DFT results

Q: What does r2SCAN-L give for Ca2 Pb1 Sr1 Te4 [P2/m]?
A: The ΔEf is -1.53 eV/atom.

Task: estimate the MACE-MPA-0 (machine-learned potential) result for ScZr3C [Pm-3m] (on the lattice of ScZr3O) (remark: without LO-TO splitting).
Answer: top zone-centre optical mode 430 cm^-1

Task: estimate the r2SCAN result for HfNi4 [I4/m] (on the lattice of TaNi4).
Answer: electronic density of states near the Fermi level (within about 0.2 eV) 0.996 states/eV per atom

Measurements on Ba2 Ir1 O4 (I4/mmm) find a band gap of 0.11 eV (film, 295 K, optical absorption edge).
Task: estimate the HSE12+SOC result for Ba2 Ir1 O4 [I4/mmm] (+0.5% biaxial strain in the (110) plane).
Answer: calculated band-gap energy 0.00 eV

Task: estimate the HSE06 result for C3 Nb4 Ta2 [P-3m1].
Answer: electronic density of states near the Fermi level (within about 0.2 eV) 0.205 states/eV per atom

Task: estimate the SevenNet-l3i5 (machine-learned potential) result for C1 Sn7 [Pmm2] (remark: without LO-TO splitting).
Answer: top zone-centre optical mode 413 cm^-1

Task: estimate the r2SCAN result for Pd1 Pt1 Rh1 Zr1 [Pmmm].
Answer: ΔEf -0.92 eV/atom

Q: What does r2SCAN give for Cr3 V1 [Fm-3m]?
A: The compression modulus is 264 GPa.

Task: estimate the SevenNet-0 (machine-learned potential) result for K1 O4 Ta1 Tl2 [Cm] (remark: without LO-TO splitting).
Answer: top zone-centre optical mode 800 cm^-1

Q: What does LDA give for Os1 Ti1 Tl2 [F-43m]?
A: The electronic density of states near the Fermi level (within about 0.2 eV) is 0.832 states/eV per atom and the ⟨vF⟩ is 2.864 10⁵ m/s.

In experiments on unstrained Au1 Sb1 Sr1 (P63/mmc), the volume is 27.40 Å³/atom (diffraction).
Q: What does r2SCAN give for Au1 Sb1 Sr1 [P-6m2] (+0.8% uniaxial strain along [11-20])?
A: The mean atomic volume is 28.4 A^3/atom.

Task: estimate the LDA result for Au1 Pt3 [Pmmm].
Answer: electronic density of states near the Fermi level (within about 0.2 eV) 1.421 states/eV per atom and ⟨vF⟩ 3.136 10⁵ m/s

Q: What does mBJ give for C2 Hf1 Si1 [P3m1] (-1% uniaxial strain along [0001])?
A: The calculated smallest direct gap is 2.189 eV.

Task: estimate the evGW0@r2SCAN result for Ir1 Na1 S2 [P-3m1].
Answer: calculated smallest direct gap 2.240 eV

In experiments on Ag1 In5 Te8 (alloy, I-42m), the band gap is 0.99 eV (UV-vis absorption).
Q: What does PBEsol give for Ag1 In5 Te8 [P-42m]?
A: The calculated smallest direct gap is 0.291 eV.

Q: What does HSE06 give for Al2 Ga2 N3 P1 [Cm]?
A: The electron band mass is 0.23 m_0.

Q: What does PBEsol give for Cu1 O4 Sr2 Zn1 [P4/mmm] (-1% biaxial strain in the (001) plane)?
A: The mean atomic volume is 15.3 A^3/atom.

Task: estimate the r2SCAN result for Au1 Ba2 Sb1 [Amm2].
Answer: density ρ 6.631 g cm⁻³, mean nearest-neighbour distance 3.384 angstrom, unit cell dimension a 5.027 angstrom, b lattice parameter 4.682 angstrom, unit-cell parameter c 12.63 angstrom and smallest separation between any gold atom and another atom 3.293 angstrom

Q: What does PBEsol give for Ni2 Pd1 Pt3 Sb6 [R-3]?
A: The calculated band-gap energy is 0.00 eV.

Q: What does optPBE-vdW give for Ni2 P2 Zr1 [I4/mmm]?
A: The ΔEf is -0.80 eV/atom.

Task: estimate the vdW-DF2 result for Ir1 La1 Sc1 [P4/nmm].
Answer: ΔEf -0.85 eV/atom

Q: What does PBEsol give for Y2SH4 [R-3m] (remark: doubtful)?
A: The ε(0) is 16.9.

Task: estimate the MACE-MPA-0 (machine-learned potential) result for zinc-blende BeS [F-43m] (at 1.5 GPa).
Answer: mean atomic volume 14.2 A^3/atom

Q: What does PBEsol give for C1 N3 Ti1 W3 [P-6m2]?
A: The electronic density of states near the Fermi level (within about 0.2 eV) is 0.263 states/eV per atom, the Voigt–Reuss–Hill shear modulus is 265.2 GPa, the E_VRH is 646.7 GPa, the elastic modulus C11 is 703.5 GPa, the elastic modulus C12 is 201.8 GPa and the elastic modulus C13 is 191.3 GPa.